Calculated properties

VMnIr2 (P4/mmm) was studied in v2-sregTM (remark: doubtful), where its mean density of states in a window of roughly ±0.2 eV centred on EF equals 0.752 states/eV per atom, its Fermi velocity averaged over the Fermi surface equals 4.314 10⁵ m/s, its electron spin polarization in an energy window around EF equals -43.40 % and its max. atomic spin moment ms equals 2.321 μ_B.

Ti5Co4Nb (P4/mmm, tetragonal) (under an applied pressure of 6 GPa) was studied in OFR2, where its theoretical band-gap energy equals 0.0 eV.

Within MS-B86bl, CoNi2Zn (P4/mmm) (remark: doubtful: it relaxed to a cell whose proportions differ from the given one's by over 8%) is found to have a mean density of states in a window of roughly ±0.2 eV centred on EF of 0.791 states/eV per atom, a Fermi velocity averaged over the Fermi surface of 2.783 10⁵ m/s, an electron spin polarization in an energy window around EF of -66.77 % and a max. atomic spin moment ms of 1.970 μ_B.

C2Cl4N3P (Cmcm, orthorhombic) ((001) biaxial strain, ε = +0.5%) was studied in HSE06+D3, where its lattice constant a equals 7.321 Å, its b lattice parameter equals 12.94 Å, its lattice parameter c equals 8.764 Å, its crystallographic density Dx equals 1.911 g/cc, its average nearest-neighbor distance ⟨dNN⟩ equals 1.553 Å and its minimum distance from P to its nearest neighbors equals 1.608 Å.

ScAgF4 (P4/mmm, tetragonal) was studied in LDA, where its me* equals 0.60 mₑ.

Cu2AgRu (P2/m, monoclinic) was studied in r²SCAN, where its mean density of states in a window of roughly ±0.2 eV centred on EF equals 0.405 states/eV per atom and its Fermi velocity averaged over the Fermi surface equals 5.306 10⁵ m/s.

Within r²SCAN, Nb9AsO25 (P4/n, tetragonal) (+3% axial strain along [110] at fixed cross-section) is found to have a theoretical band-gap energy of 2.6 eV.

In2AuPd2Co (P-4m2, tetragonal) was studied in HSE06, where its theoretical band-gap energy equals 0.0 eV.

Re2NbSe2Te4 (P3m1, trigonal) was studied in r²SCAN (remark: doubtful: it includes the strain energy of another functional's geometry), where its formation energy from the elements equals -0.2 eV per atom.

Bi2HgAgSr2 (P3m1, trigonal) ((0001) biaxial strain, ε = +1.5%) was studied in r²SCAN, where its average volume per atom equals 32 Å³/atom.

In2BN2Sb (P3m1, trigonal) was studied in r2SCAN+rVV10, where its formation energy from the elements equals 0.2 eV per atom.

ZnCs2Si (Cmcm, orthorhombic) was studied in PBEsol+D3(BJ) (remark: doubtful: it includes the strain energy of another functional's geometry), where its formation energy from the elements equals 0.0 eV per atom.

Within GGA-PBEsol, AuRhTa (I4mm, tetragonal) is found to have a mean density of states in a window of roughly ±0.2 eV centred on EF of 0.592 states/eV per atom and a Fermi velocity averaged over the Fermi surface of 3.567 10⁵ m/s.

Within PET-OMat-S (machine-learned potential), PdTi2Te4 (C2/m) (remark: without LO-TO splitting) is found to have a maximum zone-center phonon frequency (no LO-TO splitting) of 253 cm^-1.

Y3RuGa3Ge2 (P-62m) was studied in optB86b-vdW, where its theoretical band-gap energy equals 0.0 eV.

ε-dititanium nitride (P4_2/mnm, tetragonal) ([001] axis strained uniaxially by -4.5%) was studied in GFN1-xTB (tight binding), where its average volume per atom equals 12 Å³/atom. In the lab, unstrained Ti2N (P42/mnm) shows a volume of 12.37 Å³/atom (diffraction).

Within GGA-PBEsol, RhMn (Pm-3m, cubic) is found to have a formation energy from the elements of -0.1 eV per atom.

Pd5Pt2 (C2/m, monoclinic) ((001) biaxial strain, ε = +2%) was studied in GGA-PBEsol, where its average volume per atom equals 15 Å³/atom.

Within GGA-PBEsol, NiLaBaSbO6 (Cm, monoclinic) (under an applied pressure of 8 GPa) (remark: doubtful) is found to have a me* of 1.57 mₑ.

N2O (Pnma) (at 6 GPa) was studied in HSE06+D3, where its theoretical min. direct gap equals 7.375 eV.

Within PET-OMat-S (machine-learned potential), Co2N (P42/mnm) is found to have a formation energy from the elements of 0.0 eV per atom.

Fe10SnSi (C2/m) was studied in r²SCAN, where its average distance from the Si site to its 14 nearest neighbors equals 2.668 Å.

Within HSE06+D3(BJ), C10H8ClN3 (P-1, triclinic) is found to have a formation energy from the elements of 0.0 eV per atom.

Within r²SCAN, Pb2AlCo2 (P-3m1, trigonal) is found to have an average volume per atom of 20 Å³/atom.

Ru2CuAg3 (Amm2, orthorhombic) was studied in r²SCAN, where its net magnetization equals 0.7 μB/atom.

Ru3TaO8 (C2/m, monoclinic) (under an applied pressure of 5 GPa) was studied in r²SCAN, where its mean density of states in a window of roughly ±0.4 eV centred on EF equals 0.634 states/eV per atom.

Within GGA-PBEsol, Pd5Ge (Cmme, orthorhombic) is found to have a formation energy from the elements of -0.3 eV per atom.

HgGdAsO (P4/nmm, tetragonal) was studied in LDA+U+SOC, where its max. atomic spin moment ms equals 6.818 μ_B and its largest orbital moment magnitude on any atom equals 0.015 μ_B.

NbKS3 (Amm2, orthorhombic) ([001] axis strained uniaxially by -2.4%) was studied in GGA-PBEsol (remark: doubtful: the k-mesh, or the interpolation on it, may be too coarse), where its minimum distance from Nb to its nearest neighbors equals 2.241 Å.

Within HSE12, cubic zirconium(IV) oxide (Fm-3m, cubic) is found to have a theoretical band-gap energy of 5.6 eV. Measurements on ZrO2 (Fm-3m) find a band gap of 6.1 eV (cubic, direct).

Within rev-vdW-DF2, Ge2RhSe2Te2 (C2/m, monoclinic) is found to have an average volume per atom of 24 Å³/atom.

Al5N3PAs (Imm2, orthorhombic) ((010) biaxial strain, ε = +1%) was studied in r2SCAN+D3(BJ), where its mean density of states in a window of roughly ±0.2 eV centred on EF equals 0.020 states/eV per atom.